First-principles data

formula  symmetry  system  theory  theoretical smallest direct gap [eV]  lab value
GeSi3  R3m  (11-20) surface, 3.9 Å film, hydrogen-capped  HSE06@PBE  2.847  -
Si2CN4  Aea2  (1 0 0)-oriented surface, film thickness 13.8 Å  PBE0@PBE  5.903  -
clinopyroxene MgGeO3  -  (0 0 1)-oriented surface, film thickness 10.2 Å  HSE06 hybrid DFT  4.236  bulk MgGeO3 (Pbca): optical gap = 5.68 eV (polycrystal, 295 K, diffuse reflectance)
monoclinic Ag2CO3  -  -  HSE06@PBE  2.584  -